Calculated properties

Ni2MgP in #62, uniaxial strain ε = +0.5% along [001] | GGA-PBEsol | cell volume per atom: 12.5 Å³/atom
lead zirconate in #99 | GGA-PBE | theoretical direct band gap: 2.634 eV
Sb4Se3Te3, two-dimensional (2D) nanosheet, +3% in-plane biaxial strain | HSE06@PBE (remark: doubtful) | ionization energy: 5.35 eV
Ca2SiCO6 in #155 | GGA-PBE | average electron effective mass: 0.72 m0
Ga2InScSe6 in #146 | GGA-PBEsol | ΔE_f: -0.71 eV atom⁻¹
AlGa3N4 in #6, -3% biaxial strain in (001), no Poisson relaxation | RPBE | directionally averaged hole effective mass (harmonic mean): 0.603 m0
Sn2ZnMgO6 in #146 | SCAN | theoretical bandgap: 2.34 eV
CaSrNb2O6 in P4/mmm | GGA-PBEsol | ΔE_f: -2.92 eV atom⁻¹
Ga3InP2As2 in #25, +1% biaxial strain in (001), no Poisson relaxation | PBE0@PBE | theoretical bandgap: 1.97 eV
Cu2AuI3 in #156, uniaxial strain ε = -2.4% along [11-20] | GGA-PBEsol | directionally averaged hole effective mass (harmonic mean): 0.315 m0 | strain energy E_s: 1.715 meV/atom | axial stress under uniaxial loading (tensile positive): -0.768 GPa
CuNi2Ru in #160 | PBE+D2 | density of states N(E) averaged over approximately E_F ± 0.2 eV: 1.276 states/eV per atom | mean Fermi speed: 2.595 10⁵ m/s | electron spin polarization in an energy window around E_F: -16.20 % | largest single-site spin moment (m_max): 0.385 μ_B
fresnoite (TiBa2Si2O8) | MACE-MPA-0 (machine-learned potential) | cell volume per atom: 15.3 Å³/atom [experimental value: volume 14.55 Å³/atom (diffraction)]
Zr3HfS8 in #65 | GGA-PBEsol | cell volume per atom: 19.4 Å³/atom
InGaO2 in R3m | HSE06@PBE | theoretical bandgap: 0.57 eV
Ga4K4SSe7 in #156 | LDA (remark: doubtful: it includes the strain energy of another functional's geometry) | ΔE_f: -0.18 eV atom⁻¹
nickel phosphorus trisulfide in #12, ε_biax = -0.5% in the (001) plane | LDA | largest single-site spin moment (m_max): 0.911 μ_B | strain energy E_s: 0.558 meV/atom | mean in-plane stress (negative in compression): -1.071 GPa [experimental value: unstrained NiPS3 (monoclinic layered honeycomb, C2/m): ordered moment 1.05 μB (for Ni, quoted from earlier experiment)]
Cu2Cs2Br5I in #42 | GGA-PBE (remark: without LO-TO splitting) | highest optical phonon frequency at Γ: 277 1/cm
GaTlPAs in #25 | GGA-PBEsol | ΔE_f: -0.05 eV atom⁻¹
cobalt chloride, two-dimensional (2D) nanosheet, +3.6% in-plane biaxial strain | GGA-PBE | largest single-site spin moment (m_max): 2.528 μ_B | strain energy E_s: 13.96 meV/atom | mean in-plane stress (σ_xx + σ_yy)/2 (negative in compression): 1.607 N/m
calcium carbonate in #62, ε_biax = -0.8% in the (001) plane | r²SCAN+D3(BJ) | directionally averaged hole effective mass (harmonic mean): 2.758 m0
Al5Ti3 in #47, ε_biax = +3% in the (001) plane | GGA-PBEsol | density of states N(E) averaged over approximately E_F ± 0.2 eV: 0.614 states/eV per atom
Pt3Ir3Zr2B2 in #99 | MACE-MPA-0 (machine-learned potential) (remark: doubtful: it relaxed to a cell whose proportions differ from the given one's by over 8%) | shear modulus (VRH average): 41.02 GPa | VRH-averaged elastic modulus E: 116.0 GPa | c11: 264.6 GPa | c12: 194.7 GPa | c13: 205.6 GPa | c33: 264.6 GPa
ZrSSe in #160, lattice parameters set to SnSSe values | GGA-PBE (remark: doubtful: differences from other cells or methods may come from unequal k-meshes, smearings or other settings) | bulk modulus K: 32 GPa
tetragonal strontium hafnate in #140, uniaxial strain ε = +1.5% along [100] | WC | theoretical bandgap: 3.89 eV [experimental value: unstrained SrHfO3 (cubic perovskite, Pm-3m): band gap 6.1 eV]
Al2NP in P3m1 | GGA-PBE | cell volume per atom: 15.2 Å³/atom
cubic perovskite lead metastannate | revTPSS | cell volume per atom: 13.8 Å³/atom [experimental value: PbSnO3 (Fd-3m): volume 15.39 Å³/atom (diffraction)]
Hf2SrBaO6 in #123 | r²SCAN | average electron effective mass: 0.48 m0
TiZrBa2O6 in #123, uniaxial strain ε = -1.5% along [110] | revTPSS | strain energy E_s: 2.770 meV/atom | axial stress under uniaxial loading (tensile positive): -3.944 GPa
BaSrRu2O6 in Amm2, -0.5% biaxial strain in the (010) plane | GGA-PBE | cell volume per atom: 13.0 Å³/atom
spinel Sn3N4 in Fd-3m, at 9 GPa | LDA | average electron effective mass: 0.15 m0
InAl2Ga3N3P3 in #157, +3% biaxial strain in (11-20), no Poisson relaxation | PET-MAD-S 1.6 (machine-learned potential) | strain energy E_s: 23.74 meV/atom | mean in-plane stress (negative in compression): 7.404 GPa
MoCeBa2S6 in #123 | GGA-PBEsol | calculated density: 4.647 g/cc | average nearest-neighbor distance ⟨d_NN⟩: 2.646 Å | unit cell dimension a: 5.019 Å | c: 9.970 Å | average distance from the S site to the atoms in its nearest-neighbour shell: 2.477 Å